When As2 Pb1 Sn1 (space group No. 160) is calculated with r2SCAN+D3(BJ), the hole effective mass mh* harmonically averaged over directions is 0.391 m_0. When SnGe2SiO8 (space group C2) (+1.5% biaxial strain in the (100) plane) is calculated with DFT (PBEsol), the longest Ge–neighbour distance in the first coordination sphere is 1.758 angstrom and the out-of-plane strain normal to (100) is -0.754 %. When PbSn3Se8 (space group Cmmm) is calculated with DFT (PBE), the calculated energy band gap is 0.00 eV. When rock-salt mercury telluride is calculated with DFT (PBE), the average volume per atom is 29.3 A^3/atom. In experiments on HgTe (F-43m), the volume is 33.50 Å³/atom (diffraction). We ran MACE-MPA-0 (machine-learned potential) on O3 Ti1 Y1 (space group No. 221) and found that its longitudinal wave speed cL in a polycrystal is 7.901 km s⁻¹, its polycrystalline transverse sound velocity is 3.974 km s⁻¹ and its θD from elastic constants is 581.9 K. We ran SevenNet-l3i5 (machine-learned potential) on LaYAl2S6 (space group R32) and found that its minimum optical phonon frequency ω_min at the Γ point (imaginary modes negative) is -123.1 cm^-1. We ran DFT (PBE) on Co2FeAl (space group Fm-3m) and found that its mean Fermi velocity ⟨vF⟩ is 6.377 10⁵ m/s and its maximum local spin moment is 2.742 Bohr magnetons. Experiment gives CoFe0.5Al0.5 (Pm-3m) an ordered moment of 2.68 μB (film, 10 nm, for Fe, 300 K, XMCD sum rules). When In1 O3 V1 (space group No. 161) (under uniaxial strain of -1.2% in the [0001] direction) is calculated with DFT (PBEsol), the average transverse strain is 0.344 %.